{"formula": "Ba5Mg", "sg": "P4/mmm", "xc": "hybrid DFT (HSE06)", "min. optical phonon freq. at Γ (imag. as negative) [1/cm]": 26.91}
{"formula": "Cd5Be3S7Te", "sg": "Cm", "case": "-3% uniaxial strain along [010], other dimensions held", "xc": "r2SCAN0", "calculated lowest direct bandgap [eV]": 3.206}
{"formula": "NbCo2", "sg": "No. 141", "xc": "DFT (r2SCAN)", "calculated energy gap [eV]": 0.00, "lab value": "NbCo2 (MgCu2 type, Fd-3m): band gap = 0 eV (a metal, no gap)"}
{"formula": "Rh2CoIn", "sg": "No. 139", "xc": "DFT (r2SCAN)", "remark": "doubtful: the cell isn't fully relaxed", "DOS near E_F (about ±0.2 eV) [states/eV per atom]": 0.799, "average electron speed at the Fermi level [10⁵ m/s]": 2.038, "near-E_F spin polarization [%]": -76.00, "Voigt–Reuss–Hill shear modulus [GPa]": 68.27, "Young's modulus (Voigt–Reuss–Hill average) [GPa]": 182.6, "C11 [GPa]": 272.0}
{"formula": "C22H24S2", "sg": "No. 2", "case": "at 2 GPa", "xc": "rVV10", "electron effective mass m* [m0]": 4.38}
{"formula": "ordered Mg0.8Hg0.2S", "sg": "No. 166", "xc": "revTPSS", "median photon energy hν for optical transitions [eV]": 5.901}
{"formula": "SrPtSn3", "sg": "No. 107", "xc": "DFT (LDA)", "remark": "doubtful: it includes the strain energy of another functional's geometry", "ΔH_f [eV per atom]": -0.65}
{"formula": "ZrMnIr", "sg": "Imma", "xc": "DFT-PBEsol", "distance from iridium to the furthest atom in its first coordination sphere [angstrom]": 3.023}
{"formula": "CoAu2Ga2", "sg": "No. 156", "xc": "DFT (r2SCAN)", "remark": "doubtful", "ΔH_f [eV per atom]": -0.03}
{"formula": "MnCoB2", "sg": "No. 26", "case": "at 6 GPa", "xc": "DFT (LDA)", "remark": "doubtful", "E_MCA (positive: easy axis, negative: easy plane) [meV per atom]": 0.001, "magnetocrystalline anisotropy constant K (K > 0 for an easy axis) [MJ/m³]": 0.032, "local orbital moment on the most magnetic species [Bohr magnetons]": 0.002}
{"formula": "Na2CuF4", "sg": "No. 14", "case": "+2.4% biaxial strain in the (010) plane", "xc": "DFT-PBEsol", "cell volume per atom [Å³ per atom]": 12.6, "lab value": "unstrained Na2CuF4 (P21/c): volume = 12.26 Å³/atom (diffraction)"}
{"formula": "TiNiZn5", "sg": "No. 123", "xc": "DFT-PBEsol", "cell volume per atom [Å³ per atom]": 14.3}